Calculated properties

We ran PBE0 on monoclinic copper germanium sulfide (single point on the r2SCAN geometry) and found that its computed smallest direct gap is 1.84 eV. Measurements on it find a band gap of 1.59 eV (exciton photoluminescence).
When Tl2Hg3S4 [C2/c] (lattice parameters and atomic positions from r2SCAN+rVV10) is calculated with PBE0, the computed smallest direct gap is 3.02 eV.
We ran G₀W₀@PBE on α-dibismuth trimolybdenum dodecaoxide (single point on the r2SCAN geometry) and found that its computed smallest direct gap is 4.12 eV. When Bi2Mo3O12 (P21/c) is measured, the band gap is 2.88 eV.
We ran G₀W₀@r2SCAN on 2MC-Sb5O7I (lattice parameters and atomic positions from r2SCAN+rVV10) and found that its computed smallest direct gap is 4.29 eV. Experimentally, it has an optical gap of 3.3 eV (2MC, single crystal, 298 K, optical absorption edge).
When cubic scandium nitride is calculated with r2SCAN+D3, the computed smallest direct gap is 1.27 eV. In the lab, it shows a smallest direct gap of 2.1 eV (rock-salt).
We ran HSE06+D3 on half-Heusler ErPdBi (remark: 4f levels left out) and found that its computed smallest direct gap is 0.48 eV.
When Sr-åkermanite (strontium magnesium disilicate) [P-421m] is calculated with r2SCAN0, the computed smallest direct gap is 7.79 eV.
When CsSmCdSe3 [Cmcm] (lattice parameters and atomic positions from r2SCAN+rVV10) is calculated with G₀W₀@r2SCAN (remark: 4f levels left out), the computed smallest direct gap is 3.63 eV. Experimentally, CsSmCdSe3 (Cmcm) has a band gap of 2.47 eV (single crystal, (010) face).
When ε-tellurium tetraiodide is calculated with B3LYP (remark: it relaxed far from the starting structure), the computed smallest direct gap is 3.36 eV.
When KBiSe2 [R-3m] is calculated with r2SCANh, the computed smallest direct gap is 2.25 eV. In experiments on KBiSe2 (alloy, Fm-3m), the band gap is 0.84 eV (diffuse reflectance).
When Sr2(VO)3(SeO3)5 [Pnma] (at the r2SCAN+U geometry) is calculated with HISS, the computed smallest direct gap is 5.22 eV.
When Ba2ZrS4 [I4/mmm] is calculated with r²SCAN, the computed smallest direct gap is 1.09 eV.